Simulation summary

Calculations on TiMoN2 (P-3m1) with DFT (PBE) yield a D(E) averaged from about 0.4 eV below to about 0.4 eV above E_F of 0.400 states/eV per atom.
Calculations on BiSb5Te9 (Cm) with PBE+D3(BJ) yield a theoretical band gap of 0.00 eV.
Calculations on ferroelectric LiTaO3 with DFT (LDA) yield a G_VRH of 94.65 GPa, an E_Hill of 231.8 GPa, a stiffness matrix element C11 of 248.6 GPa, a stiffness matrix element C12 of 57.95 GPa and a stiffness matrix element C13 of 93.60 GPa. Measurements on it find a shear modulus of 92.02 GPa (trigonal, 298 K, Hill average of measured adiabatic single-crystal elastic constants), a Young's modulus of 200 GPa (approximate value), a C11 of 233 GPa (298 K), a C12 of 47 GPa (trigonal, single crystal, constant electric field) and a C13 of 80 GPa (trigonal, single crystal, 293 K, ultrasonic).
Calculations on stannite Cu2CoSiS4 (at 10 GPa) with DFT (PBEsol) yield a unit-cell parameter a of 4.962 Å, a unit-cell edge length c of 10.05 Å, a mass per unit volume of 4.592 g/cm³, an average nearest-neighbor distance ⟨d_NN⟩ of 2.141 Å, a shortest center-to-vertex distance in the Cu coordination polyhedron of 2.181 Å and a longest Cu bond length in the first coordination shell of 2.181 Å. In the lab, Cu2CoSiS4 (I-42m) at ambient pressure shows a = 5.264, c = 10.316 Å (diffraction). In the lab, Cu2CoSiS4 (tetragonal, I-42m) at ambient pressure shows a density of 3.9764 g/cm³ (calculated from X-ray cell).